Simulation summary

| formula | space group | system | method | remark | result | measured |
|---|---|---|---|---|---|---|
| AlAs (aluminum arsenide) | - | ε_biax = -0.75% in the (001) plane | r2SCAN meta-GGA | without LO-TO splitting | ω_max(Γ) 363 cm⁻¹ | unstrained AlAs (zinc blende, F-43m): highest zone-centre phonon 363 cm⁻¹ (Raman) |
| LiBSiS4 | I-4 | - | DFT (PBEsol) | - | lowest ω_opt(Γ) (< 0 if imaginary) 123.6 cm⁻¹; direction-averaged optical dielectric constant 5.432; direction-averaged n(0) 2.331; birefringence (ne − no) 0.024 | - |
| BiCd₂O₆Sc | No. 146 | lattice parameters set to ScZn₂BiO₆ values | DFT (PBEsol) | without LO-TO splitting | ω_max(Γ) 753 cm⁻¹ | - |
| CaCd₂Se₄Zn | No. 160 | - | r²SCAN+D3(BJ) | without LO-TO splitting | ω_max(Γ) 263 cm⁻¹ | - |